C24H16O4 (C2): calculated and measured properties

Volume: calculated: r²SCAN+rVV10 8.99 Å³/atom | lab: 9.65 Å³/atom (296 K, diffraction)